When AuTi4AsC2 (space group P-6m2, No. 187) is calculated with MS1, the density of states within about 0.2 eV of the Fermi level is 0.671 states/eV per atom.

We ran PET-MAD-S 1.6 (machine-learned potential) on W7Ta (space group P4/mmm, No. 123) (+1% biaxial strain parallel to (100)) and found that its volume is 16.4 Å³/atom.

We ran r²SCAN on Al3TiHf4 (space group Fmmm, No. 69) (+4.5% biaxial strain in (001), no Poisson relaxation) and found that its mean distance to the nearest neighbour is 3.024 Å, its shortest distance from Ti to its first shell of neighbours is 3.031 Å and its longest distance from Ti to its first shell of neighbours is 3.217 Å.

When SnIn2ZnN4 (space group Pm, No. 6) (same cell size and shape as ZnGa2SnN4) is calculated with r²SCAN, the elastic Debye temperature is 334.3 K.

We ran r²SCAN on InGeP (space group P63mc, No. 186) (same cell size and shape as NaGeP) and found that its mean distance to the nearest neighbour is 2.606 Å and its mean distance from the In site to its 6 nearest neighbours is 3.039 Å.

We ran optPBE-vdW on GeBiSe3 (space group R-3) and found that its electron effective mass is 0.11 m_e.

We ran HSE06+D3(BJ) on C2H9N4Te4P (space group Cc, No. 9) and found that its electron effective mass is 1.05 m_e.

When SnZn2Ba2 (space group C2/c, No. 15) is calculated with PBEsol, the formation energy is -0.37 eV/atom.

We ran HSE06 on Na2CsAs (space group Fm-3m, No. 225) and found that its formation energy is -0.32 eV/atom.

We ran r²SCAN+D3(BJ) on MoTi2S4Se2 (space group Cm, No. 8) and found that its density is 4.582 g/cm³, its mean distance to the nearest neighbour is 2.425 Å, its lattice constant a is 17.53 Å, its lattice constant b is 3.351 Å, its lattice constant c is 5.895 Å and its β of the conventional cell is 90.14 °.

We ran rSCAN on HfAu2SSe2 (space group C2/m, No. 12) and found that its volume is 23.6 Å³/atom.

When Pt6TaHf2Sc3 (space group Cmmm, No. 65) is calculated with HSE06, the calculated band gap is 0.00 eV.

When Ge2N2O (space group Cmc21, No. 36) (under uniaxial strain of -2% in the [010] direction) is calculated with PBEsol, the electron effective mass is 0.32 m_e.

We ran r²SCAN on Ni7PdGe4 (space group P-3m1, No. 164) and found that its density of states within about 0.4 eV of the Fermi level is 0.512 states/eV per atom.

We ran r²SCAN+SOC on VO (space group P-62m, No. 189) and found that its calculated band gap is 0.00 eV.

We ran HSE06 on Al6Cu2IrPt (space group P3m1, No. 156) and found that its density of states within about 0.2 eV of the Fermi level is 0.175 states/eV per atom.

We ran LDA on B2 CoTi (space group Pm-3m, No. 221) and found that its density of states within about 0.2 eV of the Fermi level is 1.302 states/eV per atom, its mean Fermi velocity is 3.388 10⁵ m/s and its largest spin moment on one atom is 0.000 μB.

We ran r²SCAN on tetragonal TiCaO3 (under uniaxial strain of -1.5% in the [001] direction) and found that its hole mass (harmonic mean over directions) is 1.891 m_e, its energy relative to the unstrained cell is 2.741 meV/atom and its uniaxial stress, positive in tension is -5.118 GPa.

We ran OFR2 on GaAlSc6O (space group P42/mmc, No. 131) and found that its density of states within about 0.4 eV of the Fermi level is 0.988 states/eV per atom.

We ran HSE06 on Pd4Pt3Fe4Mn (space group Pmmm, No. 47) (remark: not the ground state) and found that its magnetic moment is 1.72 μB/atom.

We ran HSE12s on Cu2Rh5 (space group Immm, No. 71) (under uniaxial strain of -2.4% in the [001] direction) and found that its density of states within about 0.2 eV of the Fermi level is 0.733 states/eV per atom, its energy relative to the unstrained cell is 6.822 meV/atom and its uniaxial stress, positive in tension is -7.226 GPa.

When FePd2Ni (space group P4/mmm, No. 123) is calculated with PBEsol, the orbital moment of the most magnetic element is 0.069 μB, the Poisson's ratio (Hill average) is 0.312, the longitudinal speed of sound in a polycrystal is 5.517 km/s, the transverse speed of sound in a polycrystal is 2.885 km/s and the elastic Debye temperature is 409.3 K.

When Mo (space group Fm-3m) is calculated with GW (G₀W₀@PBEsol), the density of states within about 0.2 eV of the Fermi level is 1.295 states/eV per atom and the mean Fermi velocity is 5.053 10⁵ m/s.

We ran r²SCAN on Al2NP (space group Pmn21, No. 31) and found that its density is 2.811 g/cm³, its mean distance to the nearest neighbour is 2.016 Å, its lattice constant a is 3.424 Å, its lattice constant b is 6.171 Å, its lattice constant c is 5.534 Å and its mean distance from the Al site to its first shell of neighbours is 1.979 Å.

We ran PBEsol on Ni4Ca3Sr (space group P3m1, No. 156) and found that its density of states within about 0.2 eV of the Fermi level is 0.776 states/eV per atom and its largest spin moment on one atom is 0.120 μB.

We ran HSE06 on Al4CaBaSe4Te4 (space group C222, No. 21) (+1.5% strain along the [010] axis, no transverse cell relaxation) and found that its calculated smallest direct gap is 3.306 eV.

We ran PBEsol on CuAg2Co2 (space group R3m, No. 160) and found that its density of states within about 0.2 eV of the Fermi level is 0.995 states/eV per atom, its spin polarisation near the Fermi level is -69.13 % and its largest spin moment on one atom is 1.721 μB.

When Mo2NbTa3 (space group P4/mmm, No. 123) is calculated with r²SCAN, the density of states within about 0.4 eV of the Fermi level is 0.944 states/eV per atom.

When MnMgF6 (space group Fm-3m, No. 225) (↑↓↑↓ spin order) is calculated with PBEsol, the mean distance to the nearest neighbour is 1.823 Å.

We ran r²SCAN+D3(BJ) on 3R-GaSe (under uniaxial strain of +1% in the [11-20] direction) and found that its volume is 24.6 Å³/atom. As measured, unstrained GaSe (P63/mmc) has a volume of 24.24 Å³/atom (diffraction).

We ran PET-OMAD-S (machine-learned potential) on K2InAsI6 (space group R3) (remark: without LO-TO splitting) and found that its highest zone-center phonon is 132 cm-1.

We ran PBE0 on SnCdCu2S2Se2 (space group P1, No. 1) (P1-ordered, unlike-pair fraction 50%) (remark: doubtful: it includes the strain energy of another functional's geometry) and found that its energy relative to the C2 order is 21.60 meV/atom.